Compound, Space group, Case, measured, Theory, Remark, Result
IrCo5, P-62m, +1.2% shear strain between [1-100] and [0001], -, HSE, doubtful: the cell isn't fully relaxed, electronic DOS in a window of about ±0.2 eV centered on the Fermi energy 0.321 states/eV per atom; spin polarization near E_F -21.58 %; largest local spin magnetic moment μ_spin 2.214 μB; E_strained − E_unstrained -24.02 meV per atom; σ_shear 0.032 GPa
ZnTe, "P6422, hexagonal", -2% biaxial strain in the (10-10) plane, unstrained ZnTe (F-43m): electron mass = 0.124 m_e, r²SCAN, -, CBM effective mass 0.09 m_e
Ni2BC, "P-1, triclinic", -, -, GGA-PBEsol, -, electronic DOS in a window of about ±0.4 eV centered on the Fermi energy 0.442 states/eV per atom; total energy with respect to the Amm2-ordered phase 1.001 meV per atom
TiAlN2, "R-3m, rhombohedral", -, -, optPBE-vdW, -, V/N 9.1 Å³ per atom
KCN, Cc, at 2 GPa, -, DFT-LDA, -, calculated band gap 4.31 eV
ordered WSi1.5Ge0.5, "Amm2, orthorhombic", +1.2% uniaxial strain along [100], -, BLYP, -, calculated band gap 0.00 eV
C28H24N2O4Se4, P-1, -, -, BLYP+D3, doubtful, hole effective mass m_h* harmonically averaged over directions 5.491 m_e
Cr5Ru3, Cmmm, -, "Cr5Ru3 (phase not stated): band gap = 0 eV (a metal, no gap)", rVV10, -, calculated band gap 0.00 eV
ordered EuS0.5Te0.5, "Pmc21, orthorhombic", -, -, GGA-PBEsol, -, V/N 30.4 Å³ per atom
Cu5Zn4In, "P4/mmm, tetragonal", +1.6% uniaxial strain along [110], -, r²SCAN, doubtful, E_strained − E_unstrained 1.259 meV per atom
Fe8Au, "Immm, orthorhombic", spins ferromagnetic, -, r²SCAN, -, calculated band gap 0.00 eV
Pb2MgCdSn2Se6, C2, -1.5% biaxial strain in the (010) plane, -, HSE, -, distance from Se to its farthest first-shell neighbor 3.208 angstrom; ε_zz (z normal to the (010) plane) 1.231 %
CV2, Pbcn, at 10 GPa, -, PBEsol+DMFT, -, maximum dynamically screened moment of a d shell in the paramagnetic state 0.090 μB; maximum equal-time d-shell moment 1.784 μB; mass enhancement factor 1.212
IrRh2Fe3Co2, "Fmmm, orthorhombic", -, -, MGGAC, -, electronic DOS in a window of about ±0.2 eV centered on the Fermi energy 0.744 states/eV per atom; spin polarization near E_F -30.71 %; largest local spin magnetic moment μ_spin 3.081 μB
LiIrSn2O6, R3, -, -, vdW-DF3-opt1, -, V/N 11.4 Å³ per atom
CoPd, "Pmma, orthorhombic", -1.5% biaxial strain in the (001) plane, -, SevenNet-l3i5 (machine-learned potential), -, E_strained − E_unstrained 4.504 meV per atom; mean in-plane stress (negative in compression) -3.578 GPa
Sc2AlSe, "R3m, rhombohedral", -, -, rSCAN, doubtful: it includes the strain energy of another functional's geometry, ΔE_f -0.98 eV/atom
MgGeO3, "P21/m, monoclinic", -3% uniaxial strain along [010], "unstrained MgGeO3 (Pbca): optical gap = 5.68 eV (polycrystal, 295 K, diffuse reflectance)", SCAN0, -, calculated band gap 6.46 eV
Mn2CrGeS6, "R3, rhombohedral", +1.5% uniaxial strain along [0001], -, GGA-PBEsol, -, electronic DOS in a window of about ±0.2 eV centered on the Fermi energy 0.499 states/eV per atom; spin polarization near E_F -72.54 %; largest local spin magnetic moment μ_spin 2.398 μB; E_strained − E_unstrained 1.229 meV per atom; stress along the uniaxial loading direction (positive for tension) 1.680 GPa
C5H5NTe3, "P-1, triclinic", -, -, r2SCAN+D3(BJ), -, hole effective mass m_h* harmonically averaged over directions 1.053 m_e
Fe2Pd6Au, "Fmmm, orthorhombic", spins alternating (110) planes, -, r2SCAN-L, -, electronic DOS in a window of about ±0.4 eV centered on the Fermi energy 0.927 states/eV per atom; largest local spin magnetic moment μ_spin 3.276 μB
HgSe, "P63/mmc, hexagonal", -, "HgSe (α, F-43m): formation enthalpy = -60 kJ/mol, or -0.311 eV/atom (298.15 K, third-law evaluation, gas flow vapour pressure)", r²SCAN, -, ΔE_f -0.15 eV/atom
CdZn2O3, P3m1, -, -, HSE, -, ΔE_f -1.33 eV/atom
GaAl3P2As2, "Cmm2, orthorhombic", -, -, HSE, -, total energy with respect to the Amm2-ordered phase 0.293 meV per atom